First-principles data

formula & symmetry & method & result & experiment \\
\hline
CdAgPS4 & I-4, #82 & HSE06 hybrid DFT & calculated smallest valence-to-conduction band separation at the same k-point 3.64 eV & - \\
HgIn2S4 (mercury indium sulfide) & I-4, #82 & HSE06 hybrid DFT & calculated smallest valence-to-conduction band separation at the same k-point 2.12 eV; crystal density 5.00 g/cm^3 & HgIn2S4 (spinel, Fd-3m): density = 5.79 g/cm³; HgIn2S4 (Fd-3m): smallest direct gap = 1.75 eV (optical reflection) \\